Simulation summary

HSEsol run on VMoPd8 (space group P4/m) finished: volume = 14.1 Å³/atom
PET-OMat-S (machine-learned potential) run on SnCd3STe3 (space group P3m1) finished: volume = 35.2 Å³/atom
rev-vdW-DF2 run on TeO2 (space group C2/c) finished: volume = 15.6 Å³/atom; vs measured: TeO2 (P41212): volume 14.70 Å³/atom (diffraction)
MACE-MPA-0 (machine-learned potential) run on WMo11 (space group Immm) finished: volume = 15.7 Å³/atom
PET-OMat-S (machine-learned potential) run on LiYbAu2P2 (space group P-3m1) finished: volume = 18.4 Å³/atom
GGA-PBEsol run on Pb7SSe5Te (space group R3m), under uniaxial strain of +1.5% in the [0001] direction finished: volume = 28.8 Å³/atom
rVV10 run on C18F12 (space group C2/c) finished: volume = 11.9 Å³/atom
GGA-PBE run on Hf3CrMn2Si6 (space group Immm) finished: volume = 14.5 Å³/atom